Experimentally, unstrained O3TiZn (R3c) has a = 5.095, c = 13.718 Å (powder X-ray diffraction). Experimentally, unstrained O3TiZn (R-3) has a density of 5.16 g/cm³. We ran HSE06 on LN-type O3TiZn (+1.2% axial strain in the [0001] direction) and found that its a-axis lattice constant is 5.074 Å, its c-axis lattice parameter is 13.90 Å, its ρ is 5.183 g/cm³, its mean distance to the closest neighbouring atom is 1.886 Å, its d_min(Zn–first shell) is 2.028 Å and its maximum distance from Zn to its first-shell neighbors is 2.242 Å.

When O7Ru2Y2 pyrochlore (-0.5% axial strain in the [001] direction) is calculated with r2SCAN, the average volume per atom is 11.9 Å³ per atom.

Experiment gives unstrained Ti2AlC (211 MAX phase, P63/mmc) a density of 4.1 g/cm³. Experiment gives unstrained Ti2AlC (P63/mmc) a = 3.062, c = 13.668 Å (X-ray diffraction refinement). We ran r2SCAN on Ti2AlC MAX phase in P63/mmc (+1% uniaxial strain along [0001]) and found that its a-axis lattice constant is 3.050 Å, its c-axis lattice parameter is 13.85 Å, its ρ is 4.009 g/cm³, its mean distance to the closest neighbouring atom is 2.304 Å, its d_min(Al–first shell) is 2.907 Å and its maximum distance from Al to its first-shell neighbors is 3.050 Å.

When tetragonal PtRh4Ti5 in #123 is calculated with r2SCAN+rVV10, the formation energy from the elements is -0.82 eV atom⁻¹.

We ran PET-OMat-S (machine-learned potential) on tetragonal Cu2GeV in #139 and found that its formation energy from the elements is 0.07 eV atom⁻¹.

When CsCl-type CdLa is calculated with PET-MAD-S 1.6 (machine-learned potential), the bulk modulus B0 is 47 GPa.

When orthorhombic Cl3IO8Rb4 in #44 (-1% axial strain in the [010] direction) is calculated with HSE06, the calculated minimum vertical band gap is 3.104 eV.

When triclinic C5H4N2O3Se2 in #2 (same cell size and shape as C5H4N2O3S2) is calculated with N12-SX, the calculated energy gap is 2.83 eV.